DFT results

Sc2NbVSi4 in Pm, 2 + 2 superlattice
functional: GGA-PBE
mean atomic volume: 16.1 Å³/atom

Ruddlesden–Popper Li2SrNb2O7 in No. 139
functional: AM05
mean atomic volume: 11.9 Å³/atom
experimental value: volume = 11.76 Å³/atom (diffraction)

In2AlGaSb4 (indium aluminum gallium antimonide) in No. 160, 2 + 2 superlattice
functional: GGA-PBE
mean atomic volume: 33.3 Å³/atom

Sc2ZrAs2SeS in No. 25, 2 + 2 superlattice
functional: GGA-PBE
mean atomic volume: 22.2 Å³/atom

Cu2InGaO4 in P-3m1, 1 + 1 superlattice
functional: DFT-LDA
mean atomic volume: 12.1 Å³/atom

InGaAl2N4 (indium gallium aluminum nitride) in No. 156, 2 + 2 superlattice
functional: PET-OMAD-S+D3(BJ) (machine-learned potential)
mean atomic volume: 11.7 Å³/atom

AgIr intermetallic in No. 123, 1 + 1 superlattice
functional: GGA-PBE
mean atomic volume: 16.1 Å³/atom

YSc2N3 (yttrium scandium nitride) in No. 164
functional: GGA-PBEsol
mean atomic volume: 12.2 Å³/atom

Ga2SbAs in No. 115, 3 + 3 superlattice
functional: PET-OMAD-S (machine-learned potential)
mean atomic volume: 25.5 Å³/atom

Cd2Hg2S3Se in No. 38, 1 + 1 superlattice
functional: GGA-PBE
mean atomic volume: 27.5 Å³/atom

In2GaAsPSb in Pc, 2 + 2 superlattice
functional: GGA-PBEsol
mean atomic volume: 27.4 Å³/atom

V in No. 229
functional: PET-MAD-S 1.6 (machine-learned potential)
mean atomic volume: 13.5 Å³/atom
experimental value: volume = 13.83 Å³/atom (diffraction)

HfTiPdZn intermetallic in No. 99, 1 + 1 superlattice
functional: MACE-MPA-0 (machine-learned potential)
mean atomic volume: 17.1 Å³/atom

MgGeAsP in No. 81, 2 + 2 superlattice
functional: GGA-PBE
mean atomic volume: 24.3 Å³/atom

rock salt ZrN in No. 225
functional: GGA-PBE
remark: doubtful
mean atomic volume: 12.1 Å³/atom
experimental value: volume = 11.99 Å³/atom (diffraction)

NbMoSe4 (niobium molybdenum selenide) in No. 187
functional: GFN1-xTB (tight binding)
mean atomic volume: 18.8 Å³/atom